GGA-PBE run on clinopyroxene magnesium metagermanate (C2/c, no. 15) finished: calculated bandgap energy = 2.43 eV; vs observed: MgGeO3 (Pbca): optical gap = 5.68 eV (polycrystal, 295 K, diffuse reflectance)
PET-OMat-S (machine-learned potential) run on strontium gallium tantalate (I4/m, no. 87) finished: volume per atom = 12.7 Å3/atom; vs observed: volume = 12.27 Å³/atom (298 K, diffraction)
LDA run on Sc2BiFeO6 (R3), +1.5% biaxial strain in the (11-20) plane finished: largest local magnetic moment (spin contribution) = 4.067 μB
GGA-PBEsol run on Hf2ZrCN (R3m) finished: calculated bandgap energy = 0.00 eV
AM05 run on YSc2Ga2N5 (Imm2, no. 44), fixed YSc2In2N5 cell finished: calculated bandgap energy = 0.77 eV
r²SCAN run on HfTa2MoC4 (R3m, no. 160) finished: density of states within about 0.2 eV of the Fermi energy = 0.310 states/eV per atom
r²SCAN run on indium bismuthide (R-3m, no. 166) finished: density of states at the Fermi energy = 0.555 states/eV per atom, mean Fermi velocity ⟨vF⟩ = 12.19 10⁵ m/s, energy difference ΔE with respect to the F-43m phase = 215.6 meV per atom
optB88-vdW run on Zr3AlN (Cmcm, no. 63) finished: density of states within about 0.2 eV of the Fermi energy = 0.624 states/eV per atom
r²SCAN run on HfTiNbN3 (P-3m1, no. 164), -3% strain applied along the [0001] axis finished: a-axis length = 3.143 angstrom, length of lattice vector c = 14.74 angstrom, volumetric mass density = 9.515 g/cm^3, nearest-neighbor distance averaged over all atoms = 2.173 angstrom, minimum distance from N to its nearest neighbors = 2.111 angstrom, distance from N to its farthest first-shell neighbor = 2.227 angstrom
GGA-PBE run on NaLaHf2O6 (Amm2, no. 38), at p = 2 GPa finished: hole effective mass mh* harmonically averaged over directions = 1.436 m_0
LDA run on Fe2CoNi (P4/mmm, no. 123) (remark: doubtful) finished: spin polarization P close to the Fermi level = 24.28 %
GGA-PBE run on VCo2NiSi2 (Pmn21, no. 31), at p = 4 GPa finished: distance from V to its farthest first-shell neighbor = 2.840 angstrom, change in cell volume = -1.897 %
r²SCAN run on RbZn4As3 (P4/mmm, no. 123) finished: a-axis length = 4.146 angstrom, length of lattice vector c = 10.43 angstrom, volumetric mass density = 5.297 g/cm^3, nearest-neighbor distance averaged over all atoms = 2.655 angstrom; vs observed: a = 4.171, c = 10.355 Å (200 K, diffraction)
GGA-PBE run on rocksalt vanadium nitride (Fm-3m, no. 225) finished: density of states within about 0.2 eV of the Fermi energy = 0.860 states/eV per atom, mean Fermi velocity ⟨vF⟩ = 4.367 10⁵ m/s
PET-MAD-S 1.6 (machine-learned potential) run on 6H-silicon carbide (P63mc, no. 186), starting from P63mc structure 2 finished: volume per atom = 10.4 Å3/atom; vs observed: volume = 10.36 Å³/atom (6-layer polytype, diffraction)
r²SCAN run on delafossite CuRhO2 (R-3m), +0.8% uniaxial strain along [1-100] finished: strain energy = 0.344 meV per atom, uniaxial tensile stress (negative in compression) = 1.333 GPa